crystal	space group	case	experimental value	theory	remark	result
VNbN2	P63/mmc	-	-	AM05	-	electronic density of states near the Fermi level (within about 0.2 eV) 0.302 states/eV per atom
B1 beryllium monoxide	-	-	BeO (bromellite, P63mc): highest zone-centre phonon 1097 cm⁻¹ (Raman)	PBEsol	doubtful; without LO-TO splitting	highest Γ-point phonon frequency 143 1/cm
SnReS2Se2	P3m1	-	-	PBE+D3(BJ)	-	V/N 20.9 Å3/atom
monoclinic Ba2Bi2O2Se3	C2/m, monoclinic	+1.5% [010] uniaxial strain	-	PET-MAD-S 1.6 (machine-learned potential)	-	strain energy Es 1.211 meV per atom; stress along the uniaxial loading direction (positive for tension) 0.950 GPa
orthorhombic Sr2ZrO4	Pbam, orthorhombic	under biaxial strain of -1% in the (010) plane	-	MACE-MPA-0+D3(BJ) (machine-learned potential)	-	V/N 14.9 Å3/atom
trigonal Al4Se3S	P3m1, trigonal	under biaxial strain of -1.5% in the (0001) plane	-	PBE+D3(BJ)	-	out-of-plane strain normal to (0001) 0.787 %
tetragonal CoAu6Si	P4/mmm, tetragonal	-	-	SevenNet-0 (machine-learned potential)	doubtful: it relaxed to a cell whose proportions differ from the given one's by over 8%	V/N 17.3 Å3/atom
ferrous selenide (FeSe)	-	two-dimensional (2D) nanosheet, biaxial strain ε∥ = -1%	-	PBEsol	doubtful	frequency of the lowest Γ-point optical mode (negative values denote imaginary frequencies) 147.6 1/cm
trigonal AuCuSn2	P-31m, trigonal	-1.2% [1-100] uniaxial strain	-	PET-OMat-S (machine-learned potential)	-	strain energy Es 0.828 meV per atom; stress along the uniaxial loading direction (positive for tension) -0.954 GPa
indium mononitride (InN)	-	+3% [0001] uniaxial strain	InN (F-43m): highest zone-centre phonon 457 cm⁻¹ (film, Raman scattering)	PET-OMat-S (machine-learned potential)	without LO-TO splitting	highest Γ-point phonon frequency 520 1/cm
trigonal MnCo2	P-3m1, trigonal	-	-	PBEsol	-	crystallographic density Dx 9.583 g/cm^3; average nearest-neighbor distance 2.400 Å; unit cell dimension a 2.414 Å; lattice parameter c 5.933 Å; average Co-site bond length (12 nearest neighbors) 2.422 Å
InCu3O2	R-3m	-	-	PET-OMAD-S (machine-learned potential)	-	frequency of the lowest Γ-point optical mode (negative values denote imaginary frequencies) 76.57 1/cm
orthorhombic NbCd	Pmma, orthorhombic	-	-	SevenNet-l3i5 (machine-learned potential)	-	formation energy 0.22 eV/atom
ScN	Fm-3m	-	a = 4.44 Å (diffraction), density 4.298 g/cm³ (X-ray)	LDA	-	unit cell dimension a 4.428 Å; crystallographic density Dx 4.511 g/cm^3; average nearest-neighbor distance 2.214 Å; shortest center-to-vertex distance in the N coordination polyhedron 2.214 Å; d_max from N to its first coordination shell 2.214 Å
SnGe2SiO8	C2/m	-	-	PBEsol	-	hole conductivity effective mass (directional harmonic mean) 1.338 m_e
BeNiO2	P3m1	-	-	SevenNet-0 (machine-learned potential)	-	stiffness matrix element C11 167.1 GPa; stiffness matrix element C12 70.75 GPa; stiffness matrix element C13 80.93 GPa; stiffness matrix element C33 205.0 GPa; stiffness matrix element C44 -26.35 GPa